Compound & Symmetry & observed & Method & Remark & Result \\
\hline
ordered In$_{0.75}$Ga$_{0.25}$As & R3m & In0.75Ga0.25As (alloy, F-43m): band gap = 0.57 eV (13 K, photoluminescence) & r2SCAN & doubtful: the gap is so narrow that the bands may be crossed or inverted & calculated E$_{g}$ 0.03 eV \\
CuPd & P$\bar{6}$m2 & CuPd (Pm-3m): formation enthalpy = -25.3 kJ/mol & PET-OMAD-S (machine-learned potential) & - & formation energy per atom -0.08 eV atom⁻¹ \\